Computed values

monoclinic AgSbTe (C2/m) by SG4 → E_f 0.00 eV per atom
BaAuIn5 (P4/mmm) by AM05 → E_f -0.28 eV per atom
Sn3Se2 (I4/mmm) by hybrid DFT (HSE06) (remark: doubtful: it includes the strain energy of another functional's geometry) → E_f -0.11 eV per atom
trigonal TiZrHfTe6 (P3m1) by r2SCAN+rVV10 (remark: doubtful: it includes the strain energy of another functional's geometry) → E_f -0.95 eV per atom
orthorhombic ordered Sn0.125Si0.875 (Cmm2) by DFT (PBEsol) → E_f 0.16 eV per atom
Sr6Mg3ZnCu2 (Cmmm) by hybrid DFT (HSE06) → E_f -0.01 eV per atom
rhombohedral SnScSbTe4 (R3m) by optPBE-vdW → E_f -0.57 eV per atom
tetragonal Zn2PdLaSi (I4mm) by DFT (PBEsol) → E_f -0.62 eV per atom
hexagonal AlCsSi (P-6m2) by DFT (PBEsol) → E_f 0.00 eV per atom
rhombohedral BeMg3S2Se2 (R3m) by DFT (PBEsol) → E_f -1.12 eV per atom
cubic Hf4N (Pm-3m) by WC → E_f -0.77 eV per atom
orthorhombic VAl3O4Cl4 (Fmm2) by BEEF-vdW → E_f -2.30 eV per atom
tetragonal PbHgCuAgSe4 (I-4) by r2SCAN+SOC (remark: doubtful: it includes the strain energy of another functional's geometry) → E_f -0.24 eV per atom
triclinic Au4Mg2SeS7 (P1) by DFT (r2SCAN) → E_f -0.51 eV per atom
monoclinic AlAgGeSe2S2 (C2) by WC → E_f -0.52 eV per atom
Al5P2As3 (R3m) by optB88-vdW (remark: doubtful: it includes the strain energy of another functional's geometry) → E_f -0.64 eV per atom
tetragonal Zn2PtBaSi (I4mm) by MS0 → E_f -0.42 eV per atom
hexagonal InFrTe2 (P6_3/mmc) by DFT (PBEsol) → E_f -0.54 eV per atom
WMo5Pt2 (P-4m2) by BEEF-vdW → E_f -0.06 eV per atom
tetragonal AuNiAg4 (P4/mmm) by MACE-MPA-0 (machine-learned potential) → E_f 0.09 eV per atom
monoclinic Zn2Mg2CdSTe4 (Cm) by r2SCAN+rVV10 → E_f -0.79 eV per atom
NbWSe4 (P2/m) by rVV10 → E_f -0.49 eV per atom
Zn3Ga3SbAs2S3 (Cm) by r2SCAN+D3(BJ)-ATM → E_f -0.63 eV per atom
cubic ScLa3O (Pm-3m) by DFT (r2SCAN) → E_f -1.23 eV per atom
rocksalt SrO by MACE-MPA-0 (machine-learned potential) → E_f -2.86 eV per atom [observed: formation enthalpy -592 kJ/mol (298 K, Kubaschewski thermochemical tables)]
monoclinic ordered SnS0.5Se1.5 (C2) by PET-OMat-S (machine-learned potential) → E_f -0.32 eV per atom
orthorhombic Mo7Nb (Cmmm) by hybrid DFT (HSE06) → E_f -0.05 eV per atom
triclinic ScInLi2Se3S (P1) by DFT (PBEsol) → E_f -1.15 eV per atom
hexagonal Al3Au2Sr (P6/mmm) by hybrid DFT (HSE06) (remark: doubtful: it includes the strain energy of another functional's geometry) → E_f -0.55 eV per atom
trigonal ordered TaSi0.5Ge1.5 (P3m1) by optB88-vdW → E_f 0.71 eV per atom
orthorhombic InCu2Sr2 (Immm) by DFT (PBEsol) → E_f -0.18 eV per atom
trigonal Zn3Mg3S2Te4 (P3m1) by DFT (PBEsol) → E_f -0.71 eV per atom